Computed values

trigonal Na$_{5}$LiF$_{6}$ [P$\bar{3}$m1], neutral Na monovacancy (V$_{Na}$) (site 3 of 3), calculated in a cell of 36 atoms / DFT-PBE / largest spin moment on one atom: 0.110 μB
CdCl2-type NiCl$_{2}$ [R$\bar{3}$m] / DFT-PBE / largest spin moment on one atom: 1.475 μB; vs measured: ordered moment = 2.11 μB (for Ni)
Mg$_{2}$Fe$_{2}$Cl$_{2}$I$_{5}$Br, isolated sheet / DFT-PBE / largest spin moment on one atom: 3.322 μB
orthorhombic CrSBr [Pmmn] / DFT (LDA) / largest spin moment on one atom: 3.205 μB; vs measured: ordered moment = 3.09 μB (for Cr, at 1.8 K, by neutron diffraction, on a powder)
Cd$_{2}$AsPSe$_{6}$, neutral Cd monovacancy (V$_{Cd}$) (site 2 of 2) in a sheet, calculated in a cell of 30 atoms / DFT (LDA) / largest spin moment on one atom: 0.000 μB
Hf3TiO8 [Fmm2], La substituting for Hf (8-fold site), 1 in 6 / vdW-DF-cx / largest spin moment on one atom: 0.186 μB
high-pressure rhombohedral KO$_{3}$Cl, Ba atom occupying a K lattice site (Ba$_{K}$), substitution level 1/7 / DFT-PBE / largest spin moment on one atom: 0.173 μB
(100)-oriented orthorhombic VNbO$_{4}$ surface [Imm2], t$_{film}$ = 6.0 Å / r2SCAN+rVV10 / largest spin moment on one atom: 1.741 μB
B2NP [R3m], neutral P vacancy, 52-atom cell / DFT-PBEsol / largest spin moment on one atom: 0.343 μB
hexagonal Al$_{2}$SeS [P$\bar{6}$m2], P atom occupying a S lattice site (P$_{S}$), substitution level 1/8 / PBEsol+D3(BJ) / largest spin moment on one atom: 0.119 μB
NiPS3 [C2/m] / rVV10 / largest spin moment on one atom: 1.178 μB; vs measured: ordered moment = 1.05 μB (monoclinic layered honeycomb, for Ni, quoted from earlier experiment)
beta-Mn2V2O7 [C2/m], (110) surface, 10.2 Å film / PBE+U / largest spin moment on one atom: 4.633 μB
HAl5O8 [P63mc], Si substituting for Al (site 1 of 3), 1 in 10 / DFT-r2SCAN (remark: doubtful) / largest spin moment on one atom: 0.161 μB
ilmenite-type MnNiO$_{3}$ [R$\bar{3}$] / DFT-PBEsol (remark: not the ground state; doubtful) / largest spin moment on one atom: 2.858 μB; vs measured: ordered moment = 2.2 μB (for Mn, neutron diffraction)
rhombohedral CdBe$_{3}$SSe$_{3}$ [R3m], neutral Cd on the S site (Cd$_{S}$), calculated in a cell of 32 atoms / DFT-PBEsol / largest spin moment on one atom: 0.192 μB
(100)-oriented O'3-NaNiO$_{2}$ surface [C2/m], t$_{film}$ = 7.5 Å / DFT-r2SCAN (remark: doubtful: the cells may differ in a second way, such as a distortion that only some of them made, so their differences needn't come from the stated change) / largest spin moment on one atom: 0.662 μB